[SevenNet-0 (machine-learned potential)] HfZrS2O2 (Cmmm) (remark: doubtful: the cell and its end members may not have kept one structure): energy of mixing from HfZrO4 and HfZrS4 in the Cmmm structure = 73.70 meV/atom
[DFT-PBEsol] Ti2PdZn (P4/mmm), neutral Pd on the Zn site (Pd(Zn)), 32-atom supercell at +2% (001) epitaxial strain: mean outward shift of the defect site's first shell of neighbours = 0.010 Å, largest shift of a host atom = 0.012 Å
[DFT (LDA)] delta′-dititanium nitride, (001)-oriented surface, 6.7 Å slab: surface energy = 2.35 J/m2
[SevenNet-0 (machine-learned potential)] LiAlS2 (R3m), (11-20) surface, 11.3 Å film: surface energy = 0.31 J/m2
[DFT-PBEsol] Ge2SSe (Pmc21), 2D sheet, 2L: mean electron effective mass = 0.32 m_e
[DFT-PBEsol] titanium dioxide (Pnma), (001)-oriented surface, 18.0 Å slab: ionization energy = 6.65 eV; vs experiment: TiO2 (P42/mnm): ionisation energy 7.57 eV (single crystal, (001) face, UPS work function plus XPS valence-band edge)
[DFT-r2SCAN] Ag2InSn (P21/m), (010) surface, 9.8 Å film: work function = 4.21 eV
[DFT-PBE] LaIrSi3 (I4mm), Sr replacing La (Sr(La)), substituted fraction x = 1/5: density of states within about 0.4 eV of the Fermi level = 0.310 states/eV per atom
[DFT-PBE] B31 nickel monosilicide: volume = 12.2 Å³/atom; vs experiment: volume 12.10 Å³/atom (diffraction)
[DFT (LDA)] Ge7Si3 (Cm), Sb replacing Ge (Sb(Ge)) (site 1 of 7), substituted fraction x = 1/21: substitution energy = 1.01 eV
[DFT-PBEsol] FeB-type titanium monosilicide, (001)-oriented surface, 4.9 Å slab: density of states within about 0.2 eV of the Fermi level = 1.138 states/eV per atom
[DFT-PBE] Ge3N4 (P31c), neutral N vacancy (site 3 of 4), 28-atom cell, N-rich: formation energy = 2.59 eV
[vdW-DF-cx] Al2Ti (Fm-3m), (111) surface, 7.1 Å film (remark: doubtful: it includes the strain energy of another functional's geometry): surface energy = 1.13 J/m2
[DFT-r2SCAN] sodium molybdate (I41/amd), Mn replacing Na (Mn(Na)), substituted fraction x = 1/8: substitution energy = 2.18 eV
[MACE-MPA-0 (machine-learned potential)] Fe3Co2Al (P4/mmm), neutral interstitial C (C(i)), vs. pure elements, 24 atoms/cell: formation energy = 1.54 eV
[PET-MAD-S 1.6 (machine-learned potential)] TiRu2 (I41/amd): elastic constant C44 = 84.30 GPa
[DFT-PBEsol] willemite-II silicon nitride, Al replacing Si (Al(Si)), substituted fraction x = 1/12: lattice constant a = 6.490 Å, mean distance from the doped site to its 4 nearest neighbours = 1.860 Å, change in volume per atom = 1.520 %
[DFT-PBE] ZnSnN2 (R3m), (11-20) surface, 6.8 Å film: ionization energy = 5.22 eV
[PBE+D3(BJ)] Ga5Al3Se8 (P3m1), Sn replacing Al (Sn(Al)) (site 3 of 3), substituted fraction x = 1/9: lattice constant a = 3.773 Å, lattice constant c = 32.08 Å, mean distance from the doped site to its 4 nearest neighbours = 2.700 Å, change in volume per atom = 0.463 %
[DFT-r2SCAN] nickel monoaluminide (R-3m), Au replacing Ni (Au(Ni)), +1.6% equibiaxial strain in (0001) ∥ cubic {111}, replacing 1 in every 16: substitution energy = 0.22 eV
[DFT-r2SCAN] indium nitride, Pb replacing In (Pb(In)), substituted fraction x = 1/18: lattice constant a = 3.563 Å, lattice constant c = 5.760 Å, mean distance from the doped site to its 4 nearest neighbours = 2.230 Å, change in volume per atom = 1.236 %
[DFT-PBEsol] In2PAs (R-3m), (11-20) surface, 3.9 Å film: density of states within about 0.2 eV of the Fermi level = 0.314 states/eV per atom
[DFT-PBE] TiPdGe (P31m), Al replacing Ge (Al(Ge)) (next to 3 Pd and 6 Ti), substituted fraction x = 1/9: density of states within about 0.4 eV of the Fermi level = 0.702 states/eV per atom
[DFT-PBEsol] gallium oxide, (100)-oriented film, about 12 Å thick, with aluminum in place of the outermost gallium: mean distance to the nearest neighbour = 1.858 Å, height between the outermost atoms = 9.892 Å, distance from a replaced site to the nearest atom of the rest of the film = 1.811 Å
[DFT (LDA)] Sn2Pt2Se7S, 2D sheet (remark: doubtful: the reference from which the result counts may be unsound): electron affinity = 4.83 eV
[HSE06@PBE] MgZnGeSiN4 (P1): computed band gap = 4.18 eV
[MACE-MPA-0 (machine-learned potential)] Cd2Al3InO8 (R-3m): transverse speed of sound in a polycrystal = 3.402 km/s, elastic Debye temperature = 500.2 K
[DFT-r2SCAN] Sn2SiGe3 (P3m1), In replacing Sn (In(Sn)) (next to 3 Ge and 1 Si), substituted fraction x = 1/8: density of states within about 0.4 eV of the Fermi level = 0.136 states/eV per atom
[SevenNet-0+D3(BJ) (machine-learned potential)] bismuth oxyselenide (I4/mmm): volume = 18.4 Å³/atom; vs experiment: volume 18.49 Å³/atom (diffraction)
[r2SCAN+D4] In3GaSe4 (Pm), 2D sheet, layer number N = 1 (remark: doubtful): hole mass (harmonic mean over directions) = 6.069 m_e
[DFT-r2SCAN] Be4Se3S (P-43m): highest zone-centre vibration of the computed cell = 627.1 cm⁻¹, energy of mixing from BeSe and BeS in the F-43m structure = 11.37 meV/atom
[DFT-PBEsol] AgCoAl (I4mm), neutral Ag monovacancy (V(Ag)), vs. pure elements, 27 atoms/cell: formation energy = 1.32 eV